Simulation summary

Task: estimate the HSE06 result for TiHfWC₃ [Imm2].
Answer: computed band gap 0.0 eV

Task: estimate the PBEsol0 result for Al2BN2P [Imm2] (on the lattice of Ga2BN2P).
Answer: computed band gap 2.6 eV

Task: estimate the MACE-MPA-0 (machine-learned potential) result for ε-Au₃In (+0.75% (001) biaxial strain).
Answer: energy relative to the unstrained cell 0.441 meV/atom and mean in-plane stress, positive in tension 0.491 GPa

Q: What does PET-OMat-S (machine-learned potential) give for K2HgSiSe4 [I-42m]?
A: The volume is 29 Å³/atom.

Task: estimate the LMBJ result for ScGe₂TaO₈ [I4̄].
Answer: computed band gap 5.2 eV

Task: estimate the PBEsol result for ZrPtCoZn [I4̄m2] (remark: without LO-TO splitting).
Answer: highest zone-center phonon 212 cm-1

Task: estimate the r2SCAN result for BaSbP [Cmmm] (at 4.5 GPa).
Answer: volume 28 Å³/atom

Q: What does PBEsol give for Sr2PtAuN [P4/mmm]?
A: The elastic constant C33 is 298.1 GPa, the elastic constant C44 is 27.20 GPa, the Drude plasma energy (mean over directions) is 4.462 eV, the Drude plasma energy (in the basal plane) is 3.664 eV, the Drude plasma energy (along c) is 5.734 eV and the resistivity times mean free path, ρλ (mean over directions) is 16.61 10⁻¹⁶ Ω m².

Q: What does PET-MAD-S 1.6 (machine-learned potential) give for Ba₂RuRhPb₂ [P4̄m2]?
A: The formation energy is -0.3 eV/atom.

Task: estimate the r2SCAN result for In2Ga4PAs5 [Pmm2] (-3.6% uniaxial strain along [001]).
Answer: energy relative to the unstrained cell 7.182 meV/atom and uniaxial stress, positive in tension -2.541 GPa

Task: estimate the SOGGA11 result for TaAs [I41md] (+1.5% uniaxial strain along [001]).
Answer: energy relative to the unstrained cell 2.090 meV/atom and uniaxial stress, positive in tension 2.533 GPa

Q: What does HISS+SOC give for K₄NiSb₂S₈ [P1̄]?
A: The computed band gap is 3.5 eV.

Q: What does HSE06 give for Ga₂AlP₂Sb [I4̄m2] (at p = 4.5 GPa)?
A: The computed smallest direct gap is 1.378 eV.

Task: estimate the r2SCAN result for Co3InC [Pm-3m] (remark: doubtful: the cells may be in different spin or electronic states, so their differences needn't come from the stated change).
Answer: density of states within about 0.4 eV of the Fermi level 0.810 states/eV per atom and highest zone-centre vibration of the computed cell 699.8 cm⁻¹

Task: estimate the LDA result for La₃Au₃SbP₂H₃ [R3] (remark: doubtful: the gap is so narrow that the bands may be inverted).
Answer: hole mass (harmonic mean over directions) 0.108 m_e

Q: What does mTASK give for SnGeSTe [R3m] (+2.4% biaxial strain in the (0001) plane)?
A: The computed band gap is 0.4 eV.

Task: estimate the WC result for Ti₃Pd₅ [P4/mmm] (+1.5% (001) biaxial strain).
Answer: density of states within about 0.2 eV of the Fermi level 0.667 states/eV per atom

Q: What does HSE06 give for InAl₃NSb₃ [R3m]?
A: The density of states within about 0.2 eV of the Fermi level is 0.219 states/eV per atom.

Measurements on GdVO4 (I41/amd) find a = 7.19, c = 6.33 Å (X-ray diffraction) and a density of 5.47 g/cm³ (single crystal).
Q: What does PBEsol give for GdVO₄ (gadolinium orthovanadate) [I4₁/amd]?
A: The lattice constant a is 7.187 Å, the lattice constant c is 6.293 Å, the density is 5.562 g/cm³ and the mean distance to the nearest neighbour is 1.811 Å.

Q: What does r2SCAN give for Cs₃RbAu₂As₂ [Pm] (using the Cs₃RbAu₂Sb₂ cell parameters) (remark: without LO-TO splitting)?
A: The highest zone-center phonon is 189 cm-1.

Q: What does SevenNet-0 (machine-learned potential) give for In₂Ga₂AsSb₃ [Pmm2]?
A: The formation energy is -0.2 eV/atom.

Q: What does rSCAN give for Cs₂NaYBr₆ [Fm3̄m] (using the Cs₂NaYCl₆ cell parameters)?
A: The computed band gap is 4.6 eV.

Q: What does r2SCAN give for TiAgB [Cmcm] (+2.4% (100) biaxial strain)?
A: The density of states within about 0.2 eV of the Fermi level is 0.444 states/eV per atom, the energy relative to the unstrained cell is 10.43 meV/atom and the mean in-plane stress, positive in tension is 5.255 GPa.

Q: What does r2SCAN give for LuSi (lutetium monosilicide) [Cmcm]?
A: The volume is 20 Å³/atom.